Computed values

α-cristobalite SiO2
functional: DFT-r2SCAN
remark: without LO-TO splitting
highest-frequency Γ mode without LO–TO splitting: 1199 1/cm
experiment: highest zone-centre phonon 1196 cm⁻¹ (powder, infrared spectroscopy)

27R-SiC (R3m)
functional: DFT-r2SCAN
remark: without LO-TO splitting
highest-frequency Γ mode without LO–TO splitting: 963 1/cm
experiment: SiC (3-layer polytype, F-43m): highest zone-centre phonon 795 cm⁻¹ (Raman)

Cs2HgBr4 (P21/c)
functional: r2SCAN+rVV10
remark: has imaginary modes; without LO-TO splitting
highest-frequency Γ mode without LO–TO splitting: 174 1/cm

Ba2Cu2O5 (Pna21)
functional: DFT-r2SCAN
remark: without LO-TO splitting
highest-frequency Γ mode without LO–TO splitting: 674 1/cm

AgMg2InTe4 (I-42m)
functional: r2SCAN+rVV10
remark: without LO-TO splitting
highest-frequency Γ mode without LO–TO splitting: 259 1/cm

GeTe2 (I-42d)
functional: r2SCAN+rVV10
remark: without LO-TO splitting
highest-frequency Γ mode without LO–TO splitting: 238 1/cm

Ag5SbS4 (Cmc21)
functional: DFT-r2SCAN
remark: without LO-TO splitting
highest-frequency Γ mode without LO–TO splitting: 345 1/cm

La3Si2O7Cl3 (P21)
functional: DFT-r2SCAN
remark: without LO-TO splitting
highest-frequency Γ mode without LO–TO splitting: 1067 1/cm

olivine Fe2SiS4
functional: DFT-r2SCAN
remark: without LO-TO splitting
highest-frequency Γ mode without LO–TO splitting: 537 1/cm

DyCo(CN)6·4H2O (Cmcm)
functional: r2SCAN+rVV10
remark: without LO-TO splitting
highest-frequency Γ mode without LO–TO splitting: 3745 1/cm

ordered ZnSnSb0.5P1.5 (C2)
functional: r2SCAN+rVV10
remark: without LO-TO splitting
highest-frequency Γ mode without LO–TO splitting: 339 1/cm

NaClO2·3H2O (P-1)
functional: r2SCAN+rVV10
remark: without LO-TO splitting
highest-frequency Γ mode without LO–TO splitting: 3617 1/cm

C40 TaSi2 (P6422)
functional: DFT-r2SCAN
remark: without LO-TO splitting
highest-frequency Γ mode without LO–TO splitting: 412 1/cm

Al2Te5 (I4/m)
functional: r2SCAN+rVV10
remark: without LO-TO splitting
highest-frequency Γ mode without LO–TO splitting: 349 1/cm

HgS2O7 (P21/c)
functional: DFT-r2SCAN
remark: without LO-TO splitting
highest-frequency Γ mode without LO–TO splitting: 1298 1/cm

Fe2Co (Cmmm)
functional: DFT-r2SCAN
remark: without LO-TO splitting
highest-frequency Γ mode without LO–TO splitting: 319 1/cm

α-AgVO3 (C2/c)
functional: DFT-r2SCAN
remark: without LO-TO splitting
highest-frequency Γ mode without LO–TO splitting: 911 1/cm
experiment: highest zone-centre phonon 930 cm⁻¹ (powder, ATR-FTIR)

ordered K1.5Na0.5SO4 (P-3m1)
functional: DFT-r2SCAN
remark: without LO-TO splitting
highest-frequency Γ mode without LO–TO splitting: 1208 1/cm

K2TcCl6 (Fm-3m)
functional: r2SCAN+rVV10
remark: has imaginary modes; without LO-TO splitting
highest-frequency Γ mode without LO–TO splitting: 346 1/cm

MgSiAsP (I212121)
functional: DFT-r2SCAN
remark: without LO-TO splitting
highest-frequency Γ mode without LO–TO splitting: 463 1/cm

Mg3Zr2TiN6 (C2/m)
functional: DFT-r2SCAN
remark: has imaginary modes; without LO-TO splitting
highest-frequency Γ mode without LO–TO splitting: 684 1/cm

CrSbS4 (C2/m)
functional: r2SCAN+rVV10
remark: without LO-TO splitting
highest-frequency Γ mode without LO–TO splitting: 377 1/cm

Sr2V2O7 (C2/m)
functional: DFT-r2SCAN
remark: without LO-TO splitting
highest-frequency Γ mode without LO–TO splitting: 921 1/cm

Ag6MnGeS8 (F-43m)
functional: DFT-r2SCAN
remark: without LO-TO splitting
highest-frequency Γ mode without LO–TO splitting: 386 1/cm

PtScTaO6 (P42nm)
functional: DFT-r2SCAN
remark: without LO-TO splitting
highest-frequency Γ mode without LO–TO splitting: 823 1/cm

ZrSe2S (P21/m)
functional: r2SCAN+rVV10
remark: without LO-TO splitting
highest-frequency Γ mode without LO–TO splitting: 341 1/cm

BaAgRu2O8 (C2/m)
functional: DFT-r2SCAN
remark: has imaginary modes; without LO-TO splitting
highest-frequency Γ mode without LO–TO splitting: 838 1/cm

FeCo4Al5 (P4/mmm)
functional: DFT-r2SCAN
remark: without LO-TO splitting
highest-frequency Γ mode without LO–TO splitting: 409 1/cm

BaLaAgTeSe2 (Cmcm)
functional: r2SCAN+rVV10
remark: without LO-TO splitting
highest-frequency Γ mode without LO–TO splitting: 169 1/cm

Mg3AsN (P4/mbm)
functional: DFT-r2SCAN
remark: without LO-TO splitting
highest-frequency Γ mode without LO–TO splitting: 553 1/cm

Sr6ZnNb2O12 (C2/m)
functional: DFT-r2SCAN
remark: has imaginary modes; without LO-TO splitting
highest-frequency Γ mode without LO–TO splitting: 847 1/cm

FeVAsO6 (P42nm)
functional: r2SCAN+U
remark: without LO-TO splitting
highest-frequency Γ mode without LO–TO splitting: 810 1/cm